Task: estimate the DFT-PBEsol result for Ga3Al5N8 [P3m1] (P3m1 order with 38% unlike pairs).
Answer: formation energy -1.18 eV per atom

Task: estimate the SevenNet-l3i5 (machine-learned potential) result for Pt2NCl [P42].
Answer: formation energy 0.37 eV per atom

Task: estimate the DFT-PBEsol result for NbV [Pm-3m].
Answer: cell volume per atom 15.3 Å³ per atom

Task: estimate the DFT-PBE result for ordered AlSb0.5As0.5 [R3m] (biaxially strained by -1.6% in the (0001) plane).
Answer: a-axis length 4.163 Å, unit-cell parameter c 20.94 Å, ρ_calc 3.974 g/cc, mean NN distance 2.528 Å, minimum first-shell coordination distance d_min of Al 2.485 Å and maximum distance from Al to its first-shell neighbors 2.686 Å

Task: estimate the DFT-PBE result for spinel cadmium aluminum oxide.
Answer: electron effective mass 0.29 m_e

Q: What does DFT-PBEsol give for cubic perovskite barium titanium oxide (biaxially strained by -2% in the (111) plane)?
A: The cell volume per atom is 12.2 Å³ per atom.
Experiment gives unstrained BaTiO3 (Pm-3m) a volume of 12.87 Å³/atom (diffraction).

Q: What does DFT-PBEsol give for ordered FeSe0.5Te0.5 [Pmmn] (-0.8% [001] uniaxial strain)?
A: The maximum distance from Se to its first-shell neighbors is 2.505 Å and the average lateral strain is 0.189 %.

Task: estimate the vdW-DF-C09 result for ReMoSe4 [P-3m1].
Answer: N(E) within ~0.4 eV of EF 0.463 states/eV per atom

Task: estimate the GFN1-xTB (tight binding) result for B2NP [P-6m2] (under 2 GPa).
Answer: softest optical mode frequency at q = 0 (negative if unstable) -482.4 cm-1

Q: What does PBE+D3 give for Al2PSb [P-4m2]?
A: The formation energy is -0.33 eV per atom.

Task: estimate the MACE-MPA-0+D3(BJ) (machine-learned potential) result for Al2SeS [P3m1].
Answer: cell volume per atom 23.4 Å³ per atom

Q: What does MACE-MPA-0 (machine-learned potential) give for Pb2BiNbO6 [P4/mmm]?
A: The cell volume per atom is 15.7 Å³ per atom.

Q: What does DFT-r2SCAN give for Ni2ZnGe [Fm-3m] (at 3 GPa) (remark: without LO-TO splitting)?
A: The highest-frequency Γ mode without LO–TO splitting is 227 cm-1.

Task: estimate the DFT (LDA) result for hexagonal nickel monoantimonide.
Answer: cell volume per atom 16.6 Å³ per atom
Measurements on NiSb (P63/mmc) find a volume of 17.28 Å³/atom (diffraction).

Q: What does revPBE give for Nb6GaSn [Pm-3] (remark: doubtful: the k-mesh, or the interpolation on it, may be too coarse)?
A: The N(E) within ~0.2 eV of EF is 1.575 states/eV per atom.

Q: What does DFT-HSE06 give for ScAlO3 (scandium orthoaluminate) [Cm] (-1.6% [100] uniaxial strain)?
A: The calculated Eg^dir is 4.978 eV.

Task: estimate the LAK result for Zn2SnO4 (dizinc stannate) [Pbam] (biaxially strained by -0.5% in the (001) plane).
Answer: electron effective mass 0.23 m_e
Experiment gives unstrained Zn2SnO4 (Fd-3m) an electron mass of 0.23 m_e.

Task: estimate the PBE+U result for NaFe5O8 [R-3m].
Answer: net magnetic moment μ 0.36 μ_B/atom

Q: What does PET-MAD-S 1.6 (machine-learned potential) give for Zr2Si6C5Ge3 [P3m1]?
A: The cell volume per atom is 14.6 Å³ per atom.

Task: estimate the DFT-PBE result for Ba2Ti2Fe2As4O [I4/mmm].
Answer: N(E) within ~0.4 eV of EF 0.651 states/eV per atom

Task: estimate the DFT-r2SCAN result for B2 nickel monoaluminide [Pm-3m].
Answer: cell volume per atom 11.7 Å³ per atom
In experiments on it, the volume is 11.96 Å³/atom (diffraction).

Task: estimate the SevenNet-0+D3(BJ) (machine-learned potential) result for ordered Hf0.5Zr0.5O2 [P-4m2] (biaxially strained by -2% in the (001) plane) (remark: without LO-TO splitting).
Answer: highest-frequency Γ mode without LO–TO splitting 674 cm-1

Task: estimate the DFT-PBEsol result for GeSi5N8 [Pm] (-1.6% biaxial strain in the (001) plane).
Answer: maximum distance from Si to its first-shell neighbors 1.756 Å and out-of-plane strain ε⊥ for the (001) orientation 1.189 %

Task: estimate the DFT-PBEsol result for ZrMoC2 [P4/mmm] (+1.5% [001] uniaxial strain).
Answer: a-axis length 3.175 Å, unit-cell parameter c 4.527 Å, ρ_calc 7.683 g/cc, mean NN distance 2.245 Å, minimum first-shell coordination distance d_min of C 2.245 Å and maximum distance from C to its first-shell neighbors 2.264 Å